First-principles data

crystal  space group  system  theory  average volume per atom [Å3/atom]  experiment
GeO2  Ama2  -  HSE06  16.8  GeO2 (P42/mnm): volume 9.23 Å³/atom (diffraction)
Te5Se  P1  -  LDA  29.6  -
orthorhombic ThTeF2  Pmmn, orthorhombic  uniaxial strain ε = -0.8% along [001]  PBEsol  18.9  -
tetragonal Ni2RuW  P4/mmm, tetragonal  -  PET-OMat-S (machine-learned potential)  12.8  -
NbZn2  P6/mmm  -  AM05+SOC  15.0  NbZn2 (P63/mmc): volume 15.02 Å³/atom (diffraction)
tetragonal GaNaGeSe4  I-4, tetragonal  -  r2SCAN  28.0  -
FePdP  P4/nmm  -  r2SCAN  12.7  -
tetragonal PtTa2  I4/mmm, tetragonal  -  PET-OMat-S (machine-learned potential)  17.1  -
tetragonal Hg2SSe  P-4m2, tetragonal  -  HSE06  27.7  -
rhombohedral Ag3LiNa2C6  R32, rhombohedral  uniaxial strain ε = +1.5% along [11-20]  PBEsol  19.7  -
hexagonal Ga3Ru2La  P6/mmm, hexagonal  -  optB88-vdW  18.5  -
C7Si  R3m  -  LDA  6.6  -